Zn3As2 (P4_2/nmc) by PBE0 → formation energy from the elements -0.24 eV/atom [experiment: formation enthalpy = -136 kJ/mol, or -0.282 eV/atom]
GdScS3 (Pnma) by vdW-DF-cx → lattice constant a 7.036 Å, b-axis lattice constant 9.404 Å, cell length c 6.314 Å [experiment: a = 7.036, b = 9.457, c = 6.383 Å (diffraction, on the paper's own axes)]
lacunar spinel GaV4Se8 (F-43m) by BLYP → theoretical band-gap energy 0.00 eV [experiment: band gap = 0.17 eV (cubic lacunar spinel, single crystal, 300 K, infrared reflectivity)]
fluorite-type LuH2 by rVV10 → formation energy from the elements -0.68 eV/atom [experiment: formation enthalpy = -208 kJ/mol, or -0.719 eV/atom]
rock-salt AgBr (Fm-3m) by r²SCANh → theoretical minimum direct energy gap 3.85 eV [experiment: AgBr (phase not stated): smallest direct gap = 4.44 eV (4.2 K, exciton peak plus binding energy, optical absorption)]
SbAs (R3m) by r²SCAN, corrected for spin-orbit coupling → formation energy from the elements 0.00 eV/atom
C15 NbCo2 (Fd-3m) by rVV10 → volume 12.9 Å^3/atom [experiment: volume = 12.95 Å³/atom (diffraction)]
TiOCl (Pmmn) by vdW-DF2 → volume 18.1 Å^3/atom [experiment: volume = 17.06 Å³/atom (diffraction)]